Calculated properties

With PBE, we obtain for Lu2YLaO6 [R32] a volume of 14.4 Å³/atom.

Calculations on Sn2TaNb3Ge4Sb2 [I4mm] with WC yield a theoretical band gap of 0.00 eV.

Calculations on TaTiHfN3 [P-3m1] ((0001) in-plane biaxial strain of +1.5%, no out-of-plane cell relaxation) with r2SCAN yield a density of states within about 0.4 eV of the Fermi level of 0.381 states/eV per atom.

With r2SCAN, we obtain for ZnK6S4 [P63mc] (uniaxial strain ε = +1.5% along [11-20]) (remark: doubtful) a hole mass (harmonic mean over directions) of 1.552 m_e.

Calculations on Ga5InN6 [Cm] (ε = +3% along [100], all other strain components zero) with GFN1-xTB (tight binding) yield an energy relative to the unstrained cell of 6.059 meV/atom and a uniaxial stress, positive in tension of 4.662 GPa.

With revPBE+D3(BJ), we obtain for wurtzite CdSe a theoretical band gap of 0.90 eV. In experiments on it, the band gap is 1.7 eV (300 K).

Calculations on AuCu2I3 [P3m1] (+2.4% uniaxial strain along [11-20]) with GLLB-SC yield a hole mass (harmonic mean over directions) of 0.438 m_e.

With r2SCAN, we obtain for wurtzite AlSb an elastic Debye temperature of 295.0 K. Measurements on AlSb (F-43m) find a Debye temperature of 292 K (referred to 0 K).

Calculations on TiBaO3 [Pm-3m] (same cell size and shape as SrTiO3) with B3LYP yield a theoretical band gap of 3.58 eV. Measurements on unstrained TiBaO3 (Pm-3m) find a band gap of 3.41 eV (thermal gap from high-temperature equilibrium conductivity (above 600 C), conductivity minimum vs PO2).

Calculations on HfZr2SiO8 [Pmm2] with PBEsol yield an electron effective mass of 0.40 m_e.

Calculations on a free-standing 2D crystal of WMoNb2S8 (ε_biax = -0.5% in plane) with PBE (remark: doubtful: the gap is so narrow that the bands may be crossed or inverted) yield a theoretical smallest direct gap of 0.179 eV.

Calculations on ScLiAg2Cl6 [Fm-3m] (at 6 GPa) with PBEsol yield an electron effective mass of 0.30 m_e.

With PBEsol, we obtain for AlBa3As3 [Cmce] (+3% (001) biaxial strain) a lattice constant a of 20.31 Å, a lattice constant b of 7.020 Å, a lattice constant c of 13.01 Å, a density of 4.754 g/cm³, a mean distance to the nearest neighbour of 2.860 Å and a shortest distance from Al to its first shell of neighbours of 2.522 Å. In experiments on AlBa3As3 (Cmce), a = 19.854, b = 6.864, c = 13.285 Å (200 K, diffraction, on the paper's own axes). In experiments on unstrained AlBa3As3 (orthorhombic, Cmce), the density is 4.87 g/cm³ (200 K, from X-ray cell).

With PBE+D3(BJ), we obtain for In2NP [P-6m2] a volume of 21.1 Å³/atom.

Calculations on MgZnO2 [P3m1] (+3.6% biaxial strain in the (0001) plane) with rigid-ion Morse (force field) (remark: doubtful: it relaxed to a cell whose proportions differ from the given one's by over 8%) yield an energy relative to the unstrained cell of -13.64 meV/atom and a mean in-plane stress, positive in tension of -8.782 GPa.

Calculations on Ga3Sc2AlN6 [P3m1] (uniaxial strain ε = -1% along [0001]) with vdW-DF2 yield a theoretical smallest direct gap of 1.956 eV.

With AM05, we obtain for HfNbSiGe [Pmmm] (at 10 GPa) a density of states within about 0.2 eV of the Fermi level of 0.393 states/eV per atom.

Calculations on Nb2SnPtSe8 [P3m1] (same cell size and shape as PtSnV2Se8) with rev-vdW-DF2 yield a mean distance to the nearest neighbour of 2.616 Å and a mean distance from the Nb site to its 6 nearest neighbours of 2.637 Å.

With PET-OMat-S (machine-learned potential), we obtain for TiAl4C4 [P-3m1] (uniaxial strain ε = +2% along [1-100]) a volume of 11.4 Å³/atom.

With LDA+U, we obtain for SnO2 [P3221] a theoretical band gap of 1.10 eV. When SnO2 (rutile, P42/mnm) is measured, the band gap is 3.6 eV (direct, low temperature).

Calculations on Ge4SSe3 [Pmc21] with LDA yield a theoretical band gap of 0.68 eV. Experiment gives GeS0.25Se0.75 (alloy, Pnma) a band gap of 1.27 eV (nanostructure, diffuse reflectance).

Calculations on a free-standing 2D crystal of SnHfSeS3 (uniaxially strained in-plane by -0.8%, normal to a shortest lattice vector) with HSE06 yield a theoretical band gap of 0.97 eV.

With HSE06, we obtain for Cd5SSe4 [R3m] (+1% (001) biaxial strain) a theoretical band gap of 1.60 eV.

Calculations on Sr2HfMoN4 [C2/m] with SevenNet-l3i5 (machine-learned potential) yield a bulk modulus of 151 GPa.

With revPBE, we obtain for Ni2Pt2GeSi3 [Pm] (+0.8% (001) biaxial strain) a density of states within about 0.2 eV of the Fermi level of 0.331 states/eV per atom.

Calculations on CsH2SbO4 [P21] ((001) in-plane biaxial strain of -2.25%, no out-of-plane cell relaxation) with HSE06@PBE yield a theoretical band gap of 4.53 eV.

Calculations on beta-Si3N4 [P63/m] (started as P63/m) with HSE06@PBE yield a theoretical band gap of 5.79 eV. Experiment gives Si3N4 (amorphous) a band gap of 5.0 eV (stoichiometric).

Calculations on A-type Sc2O3 with PBE yield a formation energy of -3.41 eV/atom. As measured, Sc2O3 (Ia-3) has a formation enthalpy of -1906.7 kJ/mol (298 K).

With rVV10, we obtain for a free-standing 2D crystal of NbTaPdS6 a density of states within about 0.2 eV of the Fermi level of 0.156 states/eV per atom.

With MACE-MPA-0 (machine-learned potential), we obtain for Zr3Si3N8 [C2] a lowest optical phonon at the zone centre (negative if imaginary) of 98.40 cm⁻¹.

Calculations on HfPtS2Se2 [P3m1] (+1% uniaxial strain along [1-100]) with PBE+D3(BJ) yield a theoretical smallest direct gap of 1.109 eV.

With SevenNet-0 (machine-learned potential), we obtain for wurtzite GaN [P63mc] (at 10 GPa) (remark: without LO-TO splitting) a highest zone-center phonon of 660 cm-1. Measurements on GaN (P63mc) at ambient pressure find a highest zone-centre phonon of 692 cm⁻¹ (300 K, inelastic x-ray scattering).